Calculated properties

Within r²SCAN, VNiSi (F-43m) (in the TaNiSi lattice) (remark: without LO-TO splitting) is found to have a top zone-centre optical mode of 271 cm^-1.
B2 SiRu was studied in GGA-PBE (remark: without LO-TO splitting), where its top zone-centre optical mode equals 224 cm^-1.
Within PET-OMat-S (machine-learned potential), MnFe4Pt2Pd3 (Pm) (remark: without LO-TO splitting) is found to have a top zone-centre optical mode of 236 cm^-1.
Within Stillinger-Weber (force field), Cd5Hg3Te8 (Cm) (remark: without LO-TO splitting) is found to have a top zone-centre optical mode of 200 cm^-1.
Within MACE-MPA-0 (machine-learned potential), HgZnTe2 (P63mc) (remark: without LO-TO splitting) is found to have a top zone-centre optical mode of 169 cm^-1.
Within PET-MAD-S 1.6+D3(BJ) (machine-learned potential), Ga2TeSe (P-6m2) (at a pressure of 2 GPa) (remark: without LO-TO splitting) is found to have a top zone-centre optical mode of 315 cm^-1.
LiBiMoO6 (Imma) was studied in PET-MAD-S 1.6+D3(BJ) (machine-learned potential) (remark: without LO-TO splitting), where its top zone-centre optical mode equals 927 cm^-1.
Ru2PS (Pmm2) was studied in SevenNet-0 (machine-learned potential) (remark: doubtful: it relaxed to a cell whose proportions differ from the given one's by over 8%; without LO-TO splitting), where its top zone-centre optical mode equals 399 cm^-1.
Within GGA-PBEsol, CuPt-ordered InGaAs2 (remark: without LO-TO splitting) is found to have a top zone-centre optical mode of 251 cm^-1.
W3MoS8 (P-6m2) ((0001) biaxial strain, ε = -1.5%) was studied in PBE+D3(BJ) (remark: without LO-TO splitting), where its top zone-centre optical mode equals 473 cm^-1.
Experimentally, unstrained FeS2 (Pnnm) has a highest zone-centre phonon of 455 cm⁻¹ (Raman scattering). Within GGA-PBE, marcasite FeS2 ((001) biaxial strain, ε = +1%) (remark: without LO-TO splitting) is found to have a top zone-centre optical mode of 441 cm^-1.
Within SevenNet-0 (machine-learned potential), BaPbHf2O6 (P4/mmm) (remark: without LO-TO splitting) is found to have a top zone-centre optical mode of 730 cm^-1.
In experiments on unstrained TiO2 (rutile, P42/mnm), the highest zone-centre phonon is 826 cm⁻¹ (Raman-active B2g mode). Within PET-OMat-S (machine-learned potential), TiO2 (Pnma) (sheared by +0.75% between the [100] and [001] axes) (remark: without LO-TO splitting) is found to have a top zone-centre optical mode of 977 cm^-1.
Within PET-OMat-S (machine-learned potential), GaAlSb2 (P3m1) ((11-20) biaxial strain, ε = -1.5%) (remark: without LO-TO splitting) is found to have a top zone-centre optical mode of 313 cm^-1.
Within GGA-PBE, Fe2CoSi (P4/mmm) (remark: without LO-TO splitting) is found to have a top zone-centre optical mode of 342 cm^-1.
In4Al4As7Sb (Pm) was studied in MACE-MPA-0 (machine-learned potential) (remark: without LO-TO splitting), where its top zone-centre optical mode equals 336 cm^-1.
AlBSb2 (R3m) was studied in MACE-MPA-0 (machine-learned potential) (remark: without LO-TO splitting), where its top zone-centre optical mode equals 458 cm^-1.
Within MACE-MPA-0 (machine-learned potential), NbZrO4 (P-4m2) (remark: without LO-TO splitting) is found to have a top zone-centre optical mode of 566 cm^-1.
Within GGA-PBEsol, Ga2Al2SbAs3 (Amm2) (remark: without LO-TO splitting) is found to have a top zone-centre optical mode of 362 cm^-1.
Sc2InN3 (Immm) was studied in GGA-PBE (remark: without LO-TO splitting), where its top zone-centre optical mode equals 532 cm^-1.
When Si0.5Ge0.5 (diamond-type random alloy, Fd-3m) is measured, the highest zone-centre phonon is 490 cm⁻¹ (film, 300 K, Raman scattering). SiGe (P63/mmc) was studied in GFN1-xTB (tight binding) (remark: without LO-TO splitting), where its top zone-centre optical mode equals 204 cm^-1.
Within GGA-PBEsol, YRu2Si2 (I4/mmm) (at a pressure of 4 GPa) (remark: without LO-TO splitting) is found to have a top zone-centre optical mode of 420 cm^-1.
Re2Ag (Cmmm) was studied in PET-MAD-S 1.6 (machine-learned potential) (remark: doubtful: it relaxed to a cell whose proportions differ from the given one's by over 8%; without LO-TO splitting), where its top zone-centre optical mode equals 217 cm^-1.
Experimentally, unstrained InAs (zinc blende, F-43m) has a highest zone-centre phonon of 217.3 cm⁻¹ (300 K, Raman). B1 InAs ((111) biaxial strain, ε = +1.6%) was studied in r²SCAN (remark: without LO-TO splitting), where its top zone-centre optical mode equals 108 cm^-1.
Hg2SSe (P3m1) (-1.5% biaxial strain in the (0001) plane) was studied in PET-OMat-S (machine-learned potential) (remark: without LO-TO splitting), where its top zone-centre optical mode equals 231 cm^-1.
Within PBE+D3(BJ), ZnSiN2 (R3m) (at a pressure of 3 GPa) (remark: without LO-TO splitting) is found to have a top zone-centre optical mode of 1020 cm^-1.
L12 MgAg3 ((001) biaxial strain, ε = +0.5%) was studied in optB88-vdW (remark: without LO-TO splitting), where its top zone-centre optical mode equals 216 cm^-1.
Within GGA-PBE, ScAlN2 (P4/mmm) (remark: without LO-TO splitting) is found to have a top zone-centre optical mode of 616 cm^-1.
HfZrNb2O8 (Cm) was studied in MACE-MPA-0 (machine-learned potential) (remark: without LO-TO splitting), where its top zone-centre optical mode equals 566 cm^-1.
Within GGA-PBEsol, NiSi2 (Fm-3m) (remark: without LO-TO splitting) is found to have a top zone-centre optical mode of 330 cm^-1.
Within GGA-PBEsol, GaAl2BSb4 (Pmm2) (remark: without LO-TO splitting) is found to have a top zone-centre optical mode of 480 cm^-1.
Within GGA-PBEsol, BiInGa2O6 (P-3m1) (remark: without LO-TO splitting) is found to have a top zone-centre optical mode of 651 cm^-1.